At the r²SCAN+D3(BJ) level, NaNCO [Cmcm] shows a mean atomic volume of 13.7 Å³/atom.

According to r²SCAN, AgCo₃Mo₂ [P6̄m2] has a mean atomic volume of 13.6 Å³/atom.

According to PET-OMat-S (machine-learned potential), Ge₃Si [R3̄m] has a mean atomic volume of 22.9 Å³/atom.

At the HSE level, Ac₂ZnO₄ [I4/mmm] shows a mean atomic volume of 14.8 Å³/atom.

According to HSE, Ta₃Ti₃C₄N₂ [P4mm] has a mean atomic volume of 10.3 Å³/atom.

According to HSE, manganese aluminum (MnAl) [P4/mmm] (at 15 GPa) (remark: doubtful) has a mean atomic volume of 12.9 Å³/atom.

At the HISS level, InGaNBi [Pmn2₁] shows a mean atomic volume of 21.6 Å³/atom.

According to Hartree-Fock, Ga₂In₂PSb₃ [P3m1] has a mean atomic volume of 30.9 Å³/atom.

According to PET-OMat-S (machine-learned potential), Pd₅FePt₂ [I4/mmm] has a mean atomic volume of 15.0 Å³/atom.

According to PBEsol0, ZrBaN₂O₈ [P3̄m1] has a mean atomic volume of 13.1 Å³/atom.

According to GGA-PBEsol, Al₃Hf₆C₂N [C2/m] has a mean atomic volume of 16.0 Å³/atom.

According to optB88-vdW, beta-cristobalite silica [I4̄2d] (+1% uniaxial strain along [110]) has a mean atomic volume of 13.6 Å³/atom. In the lab, unstrained SiO2 (P3221) shows a volume of 12.56 Å³/atom (diffraction).